{"compound": "Li2EuHfF8", "space_group": "I-4", "method": "HSE06 hybrid DFT", "calculated bandgap [eV]": 3.2}
{"compound": "AlB2-type TiB₂", "method": "r2SCAN meta-GGA", "net transport spin polarization along the majority-spin direction [%]": 0.00, "ωp,min over all directions [eV]": 3.62, "largest principal plasma frequency [eV]": 3.87, "resistivity–mean free path product [10⁻¹⁶ Ω m²]": 22.7, "ρλ along the best axis [10⁻¹⁶ Ω m²]": 21.2, "ρ × λ (worst-case axis) [10⁻¹⁶ Ω m²]": 26.4}
{"compound": "ReTcAlB2", "space_group": "Cmcm", "method": "r2SCAN meta-GGA", "bulk modulus [GPa]": 289}
{"compound": "SrPb₂BiAuS₅", "space_group": "No. 8", "method": "rev-vdW-DF2", "remark": "with spin-orbit coupling", "signed distance to the hull of all other phases (positive above) [meV/atom]": 52}
{"compound": "Zr₃GeO₈", "space_group": "No. 121", "method": "G0W0 from r2SCAN, with spin-orbit coupling where it matters, averaged at 300 K, over all directions", "average effective mass of holes in one-shot GW [m_e]": 2.67}
{"compound": "GaPSe₄", "space_group": "No. 82", "method": "r2SCAN meta-GGA", "G [GPa]": 15, "elastic modulus [GPa]": 37}
{"compound": "LiAl₂NbN₄", "space_group": "No. 10", "method": "r2SCAN meta-GGA", "formation enthalpy [eV atom⁻¹]": -1.2}
{"compound": "Tl₄Ge₈S₃", "space_group": "No. 166", "method": "r2SCAN+rVV10", "bulk modulus [GPa]": 36}
{"compound": "β-KSiH₃", "method": "r2SCAN meta-GGA", "magnetization M [μ_B/atom]": 0.0}
{"compound": "Ba4BiZr2SbO12", "space_group": "R3", "method": "r2SCAN with independent particles and HSE06's gap, where absorption reaches 1 per μm", "remark": "by direct transitions alone, 0.06 eV above the indirect gap", "optical absorption edge taken at α = 1 μm⁻¹ [eV]": 4.24}
{"compound": "BaV₂O₆", "space_group": "No. 5", "method": "r2SCAN+U", "bulk modulus [GPa]": 25, "experimental value": "BaV2O6 (C222): bulk modulus = 50 GPa (powder X-ray diffraction in a diamond anvil cell below 4 GPa)"}
{"compound": "Bi₅V₃O₁₅", "space_group": "No. 1", "method": "r2SCAN+U", "formation enthalpy [eV atom⁻¹]": -1.9}